Calculated properties

alpha-sodium trioxovanadate(V) in C2/c by r2SCAN meta-GGA → average volume per atom 13.8 A^3/atom; vs observed: NaVO3 (Cc): volume 13.74 Å³/atom (diffraction)
rock-salt lanthanum monoselenide by HSE06 hybrid DFT → average volume per atom 27.9 A^3/atom; vs observed: volume 27.65 Å³/atom (diffraction)